LiAlO2 (I-42d), on the lattice of LiGaO2 by r2SCAN+D3(BJ) → ε(0) 6
orthorhombic BeZnS₂ (Pmn2₁) by GGA-PBEsol → ε(0) 8
orthorhombic ordered Mg₀.₅Zn₀.₅S (Pna2₁), (001) in-plane biaxial strain of +1%, no out-of-plane cell relaxation by r²SCAN → ε(0) 8
trigonal SrCaNCl (P3̄m1) by GGA-PBEsol → ε(0) 15
hexagonal NaAcTe₂ (P6₃/mmc) by r²SCAN → ε(0) 15
tetragonal Sr₄SbBiO (I4mm) by r²SCAN (remark: doubtful: two programs disagree under PBEsol) → ε(0) 18
YVO4 (Cmcm) by GGA-PBEsol → ε(0) 13 [measured: YVO4 (I41/amd): static permittivity = 9.9 (polycrystal, microwave dielectric measurement)]
rhombohedral NaB₂NbO₆ (R3̄) by N12 → ε(0) 14
orthorhombic Na₂AgBr₃ (Immm) by r²SCAN → ε(0) 8
rhombohedral LaGaO3 (R-3c) by r²SCAN → ε(0) 31 [measured: LaGaO3 (perovskite, Pnma): static permittivity = 25 (298 K)]
rhombohedral Lu₂Sc₂InN₅ (R3m) by GGA-PBEsol (remark: doubtful) → ε(0) 55
orthorhombic BeZn₂S₃ (Imm2), P = 3 GPa by GGA-PBEsol → ε(0) 8